First-principles data

## Al₃InP₂As₂ in Fmm2
DFT-PBE results
V/N: 23.4 Å³/atom

## NbNBr in P3m1
PBE+D3(BJ) results
V/N: 17.4 Å³/atom

## 4H-SiC
DFT (LDA) results
calculated VBM–CBM gap: 2.27 eV
experimental value: band gap = 3.2 eV (4H, 300 K)

## rock-salt ZnTe
DFT-PBEsol results
V/N: 22.7 Å³/atom
experimental value: ZnTe (F-43m): volume = 28.22 Å³/atom (diffraction)

## SnSi₅ (100) surface in I4̄m2, 5.9 Å film with H-terminated surfaces
DFT (LDA) results
remark: doubtful: it includes the strain energy of another functional's geometry
surface formation energy with respect to the bulk and H₂ molecules: 0.062 J m-2

## SrBiS₂F, neutral missing F atom (V_F) in a sheet, relative to the pure elements, supercell of 20 atoms
DFT-PBEsol results
remark: doubtful
defect formation energy: 4.80 eV

## tetragonal AgInS₂, substitutional Hg on the Ag site (Hg_Ag), 1 in every 8 substituted
SevenNet-0 (machine-learned potential) results
energy of substitution: 0.15 eV

## HfMoCN in P3m1, (11-20) surface, 6.0 Å film
DFT-PBE results
vacuum work function: 3.93 eV

## GaSb, thin film exposing the (110) face, thickness ~9 Å, As replacing the outermost Sb atoms
DFT (LDA) results
electron affinity χ: 4.39 eV

## α-Pt₂Si
DFT-PBE results
a-axis lattice constant: 3.970 angstrom
lattice parameter c: 6.015 angstrom
crystal density: 14.65 g/cm3
mean nearest-neighbour distance: 2.490 angstrom
shortest interatomic distance: 2.490 angstrom
experimental value: a = 3.93, c = 5.91 Å (tetragonal), density = 16.268 g/cm³ (X-ray)

## MgCo₂S₄ in Fd3̄m, substitutional As on the S site (As_S), 1 in every 16 substituted
DFT-PBEsol results
calculated maximum bandgap in the neighbourhood of the Fermi energy: 0.212 eV
calculated gap between the highest occupied and lowest unoccupied levels: 0.000 eV

## AlN (110) surface in Fm3̄m, t_film = 12.9 Å
PBE+D4 results
electron affinity χ: 3.47 eV
experimental value: AlN (phase not stated): electron affinity = 1.9 eV (clean surface, approximate)